First-principles data

r²SCAN run on Ta3C2 (R-3m) finished: calculated density = 14.81 g/cc, formation energy ΔE_cp relative to the most competing phases = 3 meV atom⁻¹, cohesive energy = 8.53 eV per atom, D(E_F) = 0.24 per eV per atom
HSE06 run on double perovskite barium yttrium tantalate (Fm-3m) finished: theoretical direct band gap = 5.00 eV [measured: band gap = 4.6 eV (powder, diffuse reflectance)]
r²SCAN run on Tc3NpC (Pm-3m) finished: shear modulus = 114 GPa, tensile modulus = 295 GPa
HSE06 run on Ge7Sb2Se10 (R-3m) finished: theoretical direct band gap = 0.31 eV
r²SCAN+D4 run on GaCl3 (gallium(III) chloride) (C2/m) finished: calculated density = 2.51 g/cc [measured: GaCl3 (phase not stated): density = 2.47 g/cm³ (298 K)]
r²SCAN+D4 run on CuLuSeS (P2_1/m), treated as non-magnetic finished: theoretical band-gap energy = 1.65 eV
r²SCAN run on ScTiTaO6 (C2/m) finished: formation energy per atom = -3.40 eV per atom
HSE06 run on β-calcium borohydride (P4_2/m) finished: theoretical direct band gap = 6.76 eV
r²SCAN+rVV10 run on In3Pt2Pd (Cmmm) finished: formation energy per atom = -0.58 eV per atom
r²SCAN run on NbHfP (Pnma) finished: formation energy per atom = -1.13 eV per atom
r²SCAN run on wolframite-type MgMoO4 (P2/c) (remark: without LO-TO splitting) finished: highest-frequency Γ mode without LO–TO splitting = 903 cm⁻¹
r²SCAN+rVV10 run on AgSc4C2I (P2/m) finished: theoretical band-gap energy = 0.00 eV
GGA-PBEsol run on BeCu (P2_13) finished: ω_log = 22.3 meV, London magnetic penetration depth of the defect-free crystal = 37 nm, superconducting coherence length in the clean limit = 132 nm, superconducting gap variation over the Fermi surface = 63 %, λ⟨ω²⟩ = 774 meV²
isotropic Eliashberg theory in PBEsol run on BaZn2 (P6/mmm) finished: superconducting critical temperature T_c from the isotropic Eliashberg equations = 1.3 K
r²SCAN+rVV10 run on Bi2Pd2Cs (C2/m) finished: volume per atom = 30.6 Å³ per atom
HSE06 run on CoLiF4 (Cmmm) finished: volume per atom = 10.7 Å³ per atom [measured: CoLiF4 (P21/c): volume = 10.65 Å³/atom (diffraction)]